DFT results

| Crystal | Symmetry | System | Method | Result | measured |
|---|---|---|---|---|---|
| PbGePAs | R3m, no. 160 | - | vdW-DF-cx | electronic density of states near the Fermi level (within about 0.2 eV) 0.340 states/eV per atom; mean Fermi velocity ⟨vF⟩ 8.796 10⁵ m/s | - |
| ordered Au₂Sb₀.₅As₀.₅ | P4mm, no. 99 | - | DFT (PBE) | electronic density of states near the Fermi level (within about 0.2 eV) 0.428 states/eV per atom | - |
| HfAl₃ (hafnium trialuminide) | Pm-3m, no. 221 | lattice parameters set to HfRh₃ values | SCAN | electronic density of states near the Fermi level (within about 0.2 eV) 0.379 states/eV per atom | - |
| WNbS₂Te₂ | P-6m2, no. 187 | - | DFT (PBE) | electronic density of states near the Fermi level (within about 0.2 eV) 0.684 states/eV per atom | - |
| TaVSe₅ | I4mm, no. 107 | - | DFT (PBEsol) | electronic density of states near the Fermi level (within about 0.2 eV) 0.670 states/eV per atom | - |
| CuGeSb2S5 | P3m1 | +0.5% biaxial strain in the (0001) plane | LDA (VWN) | electronic density of states near the Fermi level (within about 0.2 eV) 0.466 states/eV per atom | - |
| C11b tungsten disilicide | - | -0.75% equibiaxial strain in (100) | DFT (PBE) | electronic density of states near the Fermi level (within about 0.2 eV) 0.088 states/eV per atom; energy relative to the unstrained structure 2.555 meV per atom; average in-plane stress (tensile positive) -3.955 GPa | - |
| BiNiO3 | P4mm | - | DFT (PBEsol) | electronic density of states near the Fermi level (within about 0.2 eV) 0.347 states/eV per atom | - |
| BiIn3PAs3 | Amm2 | on the lattice of TlIn3PAs3 | PBE+D3(BJ) | electronic density of states near the Fermi level (within about 0.2 eV) 0.213 states/eV per atom | - |
| Y₂Mn₂O₃S₃ | P-4m2, no. 115 | - | PW91 | electronic density of states near the Fermi level (within about 0.2 eV) 0.357 states/eV per atom; spin polarisation of the electronic states near the Fermi level 15.23 %; maximum local spin moment 3.440 Bohr magnetons | - |
| C16 Zr2Ni | I4/mcm | +1.6% biaxial strain in the (001) plane, other dimensions held | DFT (PBE) | electronic density of states near the Fermi level (within about 0.2 eV) 1.160 states/eV per atom; energy relative to the unstrained structure 8.066 meV per atom; average in-plane stress (tensile positive) 4.227 GPa | - |
| FePtNi2 | P-6m2 | +2.4% uniaxial strain along [1-100] | DFT (PBE) | electronic density of states near the Fermi level (within about 0.2 eV) 1.119 states/eV per atom; mean Fermi velocity ⟨vF⟩ 2.822 10⁵ m/s; spin polarisation of the electronic states near the Fermi level -66.96 %; maximum local spin moment 2.735 Bohr magnetons; energy relative to the unstrained structure 5.540 meV per atom; stress along the uniaxial loading direction (positive for tension) 5.946 GPa | - |
| MgCuZn | Imma, no. 74 | -0.8% equibiaxial strain in (001) | DFT (PBEsol) | electronic density of states near the Fermi level (within about 0.2 eV) 0.235 states/eV per atom; energy relative to the unstrained structure 1.059 meV per atom; average in-plane stress (tensile positive) -1.411 GPa | - |
| YB₆ (yttrium hexaboride) | Pm-3m, no. 221 | - | AM05 | electronic density of states near the Fermi level (within about 0.2 eV) 0.121 states/eV per atom; Hill-averaged Young's modulus 208.1 GPa; C11 470.1 GPa; C12 30.53 GPa | Young's modulus = 383 GPa |
| HfSnS4 | P-4m2 | at 6 GPa | PBE+SOC | electronic density of states near the Fermi level (within about 0.2 eV) 0.089 states/eV per atom | - |
| Mo | Im-3m | at 5 GPa | DFT (PBEsol) | electronic density of states near the Fermi level (within about 0.2 eV) 0.609 states/eV per atom; mean Fermi velocity ⟨vF⟩ 8.194 10⁵ m/s; Drude ħω_p (rms average over x, y and z) 9.031 eV; bulk resistivity × MFP, directional mean 5.718 10⁻¹⁶ Ω m² | Mo (Im-3m): product of resistivity and mean free path = 6.2 10⁻¹⁶ Ω m² (film, 295 K, by Fuchs' model, Fuchs-Sondheimer fit of resistivity against thickness); Mo (Im-3m) at ambient pressure: plasma energy = 5.78 eV (from infrared Drude fit, optical) |